According to DFT-PBE, ReSSe (P$\bar{6}$m2) (lattice parameters set to WSSe values) has a net magnetic moment of 0.07 μB/atom.
At the DFT-PBE level, CoCuNi (I4mm) shows a net magnetic moment of 0.75 μB/atom.
At the PBE+U level, lithium manganese(III) oxide (LiMnO$_{2}$) (P2/c) shows a net magnetic moment of 0.00 μB/atom.
At the DFT (r2SCAN) level, RbCrTe2O8 (P321) shows a net magnetic moment of 0.00 μB/atom.
According to DFT-PBE, a nanosheet of nickel chloride (NiCl$_{2}$) (biaxial strain ε$_{∥}$ = -1.2%) has a net magnetic moment of 0.67 μB/atom.
According to DFT-PBEsol, LaFeNi4 (P-6m2) (+2.4% biaxial strain in the (11-20) plane) has a net magnetic moment of 0.62 μB/atom.
At the DFT (LDA) level, MnCoPtNi (Pmmm) (+1.5% biaxial strain in the (001) plane) shows a net magnetic moment of 1.01 μB/atom.
At the DFT (LDA) level, L21 FeRu$_{2}$Sn (biaxially strained by -1.2% in the (001) plane) shows a net magnetic moment of 0.95 μB/atom. In the lab, unstrained FeRu2Sn (Heusler, Fm-3m) shows a saturation moment per atom of 0.825 μB (77 K, in a field of 7 kOe).
At the DFT-PBEsol level, Ni$_{2}$Pt (I4/mmm) (+1.6% strain applied along the [110] axis) shows a net magnetic moment of 0.55 μB/atom.
At the DFT-PBE level, AgLiMn$_{2}$O$_{4}$ (Pmm2) shows a net magnetic moment of 0.98 μB/atom.
At the DFT-PBEsol level, AlCoCu (P3m1) shows a net magnetic moment of 0.33 μB/atom.
According to PBE+D3(BJ), titanium dibromide (TiBr$_{2}$) (P$\bar{3}$m1) has a net magnetic moment of 0.10 μB/atom.
At the DFT-PBE level, cubic perovskite barium ruthenate (Pm$\bar{3}$m) (strained +1.5% in shear between [110] and [001]) shows a net magnetic moment of 0.42 μB/atom. Measurements on unstrained BaRuO3 (3C cubic perovskite, Pm-3m) find a saturation moment per atom of 0.16 μB.
At the DFT (r2SCAN) level, Ba$_{3}$CrO$_{9}$Rh$_{2}$ (P6$_{3}$/mmc) shows a net magnetic moment of 0.20 μB/atom.
According to DFT (r2SCAN), B2 MnNi (Pm$\bar{3}$m) (remark: not the ground state) has a net magnetic moment of 0.02 μB/atom.
According to DFT-PBEsol, AgB$_{2}$CoGd (I$\bar{4}$m2) (8 GPa) has a net magnetic moment of 1.51 μB/atom.
At the DFT-PBE level, BaCaRu2O6 (Amm2, No. 38) shows a net magnetic moment of 0.37 μB/atom.
At the DFT (r2SCAN) level, O$_{6}$PdV$_{2}$ (R3) shows a net magnetic moment of 0.07 μB/atom.
At the DFT (r2SCAN) level, FeNa$_{3}$O$_{4}$Tl$_{3}$ (P6$_{3}$mc) shows a net magnetic moment of 0.00 μB/atom.
At the SCAN level, alpha-O$_{4}$Sr$_{2}$V (I4/mmm) (biaxially strained by -0.75% in the (110) plane) shows a net magnetic moment of 0.14 μB/atom.
At the LDA+U level, Hf$_{2}$O$_{8}$TiV (Cm) (-2.25% strain applied along the [001] axis) shows a net magnetic moment of 0.08 μB/atom.
At the DFT-PBEsol level, CoNiSi$_{2}$Ta (I$\bar{4}$m2) (lattice parameters set to HfCoNiSi$_{2}$ values) shows a net magnetic moment of 0.16 μB/atom.
According to WC, perovskite KCoF3 (Pm-3m) has a net magnetic moment of 0.00 μB/atom.
At the DFT-PBEsol level, CrH2 (Fm-3m) (remark: not the ground state) shows a net magnetic moment of 0.23 μB/atom.